- C8H6BrN3O2 (P-1): r2SCAN+rVV10 average volume per atom 10.5 A^3/atom [observed: volume 11.27 Å³/atom (298 K, diffraction)]
- Cu2SnS3 (Fdd2): r²SCAN average volume per atom 20.0 A^3/atom [observed: Cu2SnS3 (Cc): volume 20.06 Å³/atom (293 K, diffraction)]
- Er1 Rb1 Te3 Zn1 (No. 63): r2SCAN+rVV10 Rb 4p orbital occupancy per atom 6.0, centroid of the occupied Rb 4p PDOS (E_VBM = 0) -11.26 eV, Er 5d orbital occupancy per atom 1.9, Zn 3d orbital occupancy per atom 10, centroid of the occupied Zn 3d PDOS (E_VBM = 0) -7.02 eV, Te 5s orbital occupancy per atom 1.8
- Br3 N1 Y2 (No. 12): r2SCAN+rVV10 effective electron mass in the b direction 0.80 mₑ, electron m* at 14° relative to the a axis 1.5 mₑ, electron effective mass in a direction tilted 14 degrees from the perpendicular to the ab plane 4.5 mₑ
- Ag5 Mg1 Pd6 (No. 65): r²SCAN absorption cross section per unit volume of a small sphere in water from 400 to 700 nm 22 μm²/μm³, absorption cross section per unit volume of a small sphere in water from 700 to 1350 nm 6.7 μm²/μm³
- Ba2 Pt3 Rh1 Sn4 (No. 115): r²SCAN Im ε_inter at ħω = 3 eV 6.3, Im ε_inter at ħω = 5 eV 7.9
- NaBa3Pu2O9 (P1): r2SCAN+U main component V_zz of the EFG tensor at Na 0.33 ×10²¹ V/m², EFG asymmetry (Na) 0.40, Na quadrupolar coupling constant C_Q (absolute value) 0.825 MHz, Na NQR frequency ν_NQR (highest line) 0.423 MHz
- C10H17N3O5S (No. 4): r2SCAN+rVV10 C 2p orbital occupancy per atom 2.6, centroid of the occupied C 2p PDOS (E_VBM = 0) -5.66 eV, H 1s orbital occupancy per atom 0.5, centroid of the occupied H 1s PDOS (E_VBM = 0) -6.91 eV, O 2p orbital occupancy per atom 4.7, centroid of the occupied O 2p PDOS (E_VBM = 0) -5.33 eV
- Fe1 Pd6 Y1 (No. 123): r²SCAN B_0 156 GPa
- Fr2BaNb2O7 (C2/m): r²SCAN formation enthalpy -2.79 eV atom⁻¹
- Na1 S1 Sb1 Se1 (No. 160): r²SCAN average QTAIM atomic volume of Na 9.6 Å^3, average QTAIM atomic volume of Sb 21.2 Å^3, average QTAIM atomic volume of Se 34.9 Å^3, average QTAIM atomic volume of S 31.6 Å^3
- Ca1 Ni1 Rh1 Si2 (No. 119): r²SCAN plasma energy 4.42 eV, Fermi velocity v_F (rms) 4.69 ×10⁵ m/s, figure of merit ρ_0λ 12.6 ×10⁻¹⁶ Ω m², minimum plasma frequency 4.36 eV, maximum Drude plasma frequency 4.54 eV, ρλ product along the best axis 11.8 ×10⁻¹⁶ Ω m²